First-principles data

Mn2Fe2Ni [#107], -0.5% uniaxial strain along [001] by PBEsol+DMFT -> largest lasting magnetic moment of any d shell in the paramagnetic regime 3.603 μB, maximum instantaneous local moment of a d shell 3.743 μB
ZrTi5C6 [#123] by r²SCAN -> volume 10.7 Å^3/atom
Fe3CoNi2 [#123] by r²SCAN -> DOS within ~0.2 eV of EF 0.674 states/eV per atom, spin polarization near EF -57.65 %, Voigt–Reuss–Hill shear modulus 22.59 GPa, VRH Young's modulus 65.30 GPa, C11 320.7 GPa, C12 94.35 GPa
Li3Rh6SiGe2 [#71] by GGA-PBEsol -> DOS within ~0.4 eV of EF 0.274 states/eV per atom, Voigt–Reuss–Hill shear modulus 108.9 GPa, VRH Young's modulus 275.9 GPa, frequency of the highest optical mode at Γ in the computed cell 487.6 cm-1, alloy formation enthalpy from the Fm-3m parent compounds LiRh2Ge and LiRh2Si 1.690 meV/atom, Hill-averaged Poisson ratio 0.267
ZnAu2Sn [#225], on the lattice of MgAu2Sn by HISS+SOC -> DOS within ~0.2 eV of EF 0.394 states/eV per atom, average Fermi velocity 11.67 10⁵ m/s
ordered Mg0.25Cd0.25Zn0.5Te [#115] by GGA-PBEsol -> C13 36.53 GPa, C33 59.93 GPa, C44 22.22 GPa, Hill-averaged Poisson ratio 0.328, polycrystalline P-wave velocity 3.564 km s⁻¹, transverse sound velocity vt of the polycrystalline aggregate 1.804 km s⁻¹
In4Ga2Sb3As3 [#156] by LDA -> formation energy -0.13 eV/atom
Ca2AuGa3 [Cm] by MACE-MPA-0 (machine-learned potential) -> volume 21.9 Å^3/atom
Ni3ZnSi2 [#191] by GGA-PBEsol -> resistivity ρ at 300 K 15.0 μΩ·cm
Rb3Cl2Br [#164] by GGA-PBEsol -> static k value 5.4
Bi6WO12 [#148] by GGA-PBEsol -> average electron effective mass 0.77 mₑ
PbCd3S4 [#121] by GGA-PBEsol -> average electron effective mass 0.67 mₑ
Cs3NbO4 [#44] by M06-HF -> calculated band gap 10.69 eV
RhAgCu4 [#216] by HISS -> lowest ω_opt(Γ) (< 0 if imaginary) 52.52 cm-1
Li2SiS3 [#9] by GGA-PBEsol -> average electron effective mass 0.48 mₑ
TeO3 [R-3c], -1.5% biaxial strain in the (11-20) plane by MACE-MPA-0 (machine-learned potential) -> volume 11.9 Å^3/atom; vs measured: unstrained TeO3 (R-3c): volume = 11.35 Å³/atom (diffraction)